First-principles data

Formula & Space group & Theory & Remark & Formation energy [eV per atom] & expt. \\
\hline
YTaO$_{4}$ & P2/c & DFT (PBE) & doubtful: it includes the strain energy of another functional's geometry & -3.3 & formation enthalpy = -2067 kJ/mol, or -3.571 eV/atom (M' monoclinic, powder, 298 K, oxide melt solution calorimetry with literature oxide enthalpies) \\
CoPtCu$_{6}$ & P-6m2 & r2SCAN+rVV10 & doubtful: it includes the strain energy of another functional's geometry & 0.0 & - \\
MoMnN & P2/c & DFT (r2SCAN) & doubtful: it includes the strain energy of another functional's geometry & -0.3 & - \\
Ag2GeO3 & Cmc21 & PBE+D3 & doubtful: it includes the strain energy of another functional's geometry & -0.8 & - \\
HfVRe & Imma & DFT (PBEsol) & - & -0.4 & - \\
Ag$_{2}$Sc$_{2}$TeSe$_{3}$ & Fmm2 & DFT (PBEsol) & - & -0.8 & - \\
La$_{4}$P$_{2}$Se$_{3}$ & P-6m2 & MACE-MPA-0 (machine-learned potential) & - & -1.4 & - \\
In2GaAlO6 & Cm & SevenNet-l3i5+D3(BJ) (machine-learned potential) & - & -2.0 & - \\
HfGeO$_{4}$ & Pmmm & DFT (PBE) & - & -2.5 & - \\
IrPtNi6Si8 & Pm & MACE-MPA-0 (machine-learned potential) & - & -0.5 & - \\
Co$_{3}$Al & Immm & DFT (PBE) & - & -0.2 & - \\
W3MoGeSi7 & Cm & DFT (LDA) & doubtful: it includes the strain energy of another functional's geometry & -0.4 & - \\